orthorhombic Li4GeO4 in Cmcm, vanadium replacing Ge, 1 out of 4 | revTPSS | M_tot per cell: 1 Bohr magnetons | maximum local spin moment: 0.865 Bohr magnetons
trigonal WNb2CN2(11-20) in P3m1, t_film = 5.9 Å | r2SCAN | mean density of states in a window of roughly ±0.2 eV centred on E_F: 0.573 states/eV per atom
monoclinic Ti3NbO8 in C2/m | LDA (remark: doubtful) | mean density of states in a window of roughly ±0.4 eV centred on E_F: 0.352 states/eV per atom
tetragonal GaInZnTe4 in I-4 | PBE (remark: doubtful) | static dielectric constant ε_0: 13.9
tetragonal TiSrO3 in I4/mcm, Ni replacing Ti (NiTi), 1 out of 8 | vdW-DF | theoretical widest gap in the density of states around E_F: 0.576 eV | theoretical E_gap (HOMO-LUMO): 0.383 eV; vs measured: undoped TiSrO3 (perovskite, I4/mcm): band gap 3.26 eV (single crystal, 3 K, optical absorption)
La2S3 in Pnma, (010) surface, 6.1 Å film | PBEsol+D3 | theoretical smallest direct gap: 1.727 eV; vs measured: bulk La2S3 (γ, Th3P4-defect structure, I-43d): optical gap 2.8 eV
tetragonal ordered Sn0.5Ge0.5Se in P4/mmm | rev-vdW-DF2 | largest normal-mode wavenumber at the simulation cell's Brillouin-zone center: 118.4 1/cm
trigonal ordered Hg0.5Zn0.5Se(11-20) in P3m1, t_film = 8.3 Å | HSE03 | ionisation energy: 6.07 eV
rhombohedral NbTaLi2O6 in R3, neutral Nb monovacancy (VNb), 40-atom cell, μ_i = μ_i(pure element) | PBE | E_form: 17.04 eV
rhombohedral Ti4C3N in R-3m, neutral Ti monovacancy (VTi) (next to 6 C), 32-site supercell | revPBE | mean density of states in a window of roughly ±0.4 eV centred on E_F: 0.272 states/eV per atom
trigonal ordered InSe0.5S0.5 in P-3m1, two-dimensional (2D) nanosheet, 1 ML | HSE06@PBE | theoretical band gap: 2.43 eV
ZrTiSe4, sheet | PBEsol | lattice constant a: 3.605 Å | cell length b: 6.256 Å | z_max − z_min of the atomic positions: 3.182 Å
CsKS in F-43m, (110) surface, 13.7 Å film | PBEsol | ⟨d_NN⟩: 3.243 Å | distance between the top and bottom atomic planes of the slab: 11.54 Å | shortest interatomic distance: 3.097 Å
Rb2MnS2 in Ibam, neutral Mn vacancy, 30-atom cell | PBE (remark: not the ground state) | M_tot per cell: 23 Bohr magnetons | maximum local spin moment: 3.952 Bohr magnetons
hexagonal ordered W0.5Mo0.5Te2 in P-6m2, neutral Mo-on-Te antisite (MoTe) (next to 3 W), 24-atom cell, μ_i = μ_i(pure element) | PET-MAD-S 1.6 (machine-learned potential) (remark: doubtful: it includes the strain energy of another functional's geometry) | E_form: 3.59 eV
orthorhombic Al4RuMo(100) in Cmmm, t_film = 9.1 Å | r2SCAN+rVV10 (remark: doubtful: it includes the strain energy of another functional's geometry) | surface energy: 1.89 J m-2